With DFT-PBEsol, we obtain for LiY2RuO6 [C2/m] a volume of 11.2 Å³/atom.

Calculations on Sn2Ge2SeTe3 [Cm, #8] with PBE0 yield a computed smallest direct gap of 1.091 eV.

Calculations on C3Te2 [Cmce, #64] (at 4 GPa) with DFT (LDA) yield a density of states within about 0.4 eV of the Fermi level of 0.425 states/eV per atom.

Calculations on Zn2Al2S2Se3 [P-3m1, #164] with SCAN+rVV10 yield an energy of formation of -0.88 eV/atom.

With DFT-HSE06, we obtain for TaMoIrRh [Pmmm, #47] a lowest optical phonon at the zone centre (negative if imaginary) of 116.3 cm⁻¹.

With DFT-PBEsol, we obtain for Cs4TaNb3N8 [P-4, #81] a volume of 20.7 Å³/atom.

Calculations on GdNi2P2 [I4/mmm, #139] (+1.6% uniaxial strain along [100]) with DFT-HSE06 (remark: doubtful: the run may have ended in a false, metastable or unconverged electronic or spin state) yield a net moment of 1.39 μB/atom.

With PBE0, we obtain for Ba2SnI6 [R-3m, #166] (on the lattice of Sr2SnI6) a computed smallest direct gap of 3.391 eV.

With DFT-PBEsol, we obtain for TaNi6Si [P4/mmm, #123] a volume of 11.2 Å³/atom.

Calculations on MoIrRu3Ni3 [P-4m2, #115] with MACE-MPA-0 (machine-learned potential) yield an elastic constant C44 of 151.5 GPa, a Poisson's ratio (Hill average) of 0.307, a longitudinal speed of sound in a polycrystal of 5.929 km/s, a transverse speed of sound in a polycrystal of 3.130 km/s and an elastic Debye temperature of 441.5 K.

With HSE06+D3(BJ), we obtain for C5H4N2O2 [P21/m, #11] a volume of 9.9 Å³/atom. In experiments on it, the volume is 10.17 Å³/atom (293 K, diffraction).

Calculations on MnNi3 [Pmmn, #59] with MEAM (force field) yield a volume of 11.3 Å³/atom. Experimentally, MnNi3 (Pm-3m) has a volume of 11.60 Å³/atom (diffraction).

Calculations on C2As2F12N2Te4 [P21/c, #14] with HISS yield a computed band gap of 2.14 eV.

With r2SCAN+rVV10, we obtain for Mo3VSe4Te4 [Pm, #6] (-1.5% uniaxial strain along [010]) a volume of 23.1 Å³/atom.

Calculations on MoCrSb4 [Cm, #8] (-1.2% biaxial strain in the (001) plane) with PET-OMat-S (machine-learned potential) yield an energy relative to the unstrained cell of 3.490 meV/atom and a mean in-plane stress, positive in tension of -2.363 GPa.

With DFT-PBEsol, we obtain for BaHgSi [P63/mmc, #194] an elastic constant C33 of 62.41 GPa, an elastic constant C44 of 28.04 GPa, a Poisson's ratio (Hill average) of 0.248, a longitudinal speed of sound in a polycrystal of 3.516 km/s, a transverse speed of sound in a polycrystal of 2.036 km/s and an elastic Debye temperature of 220.6 K.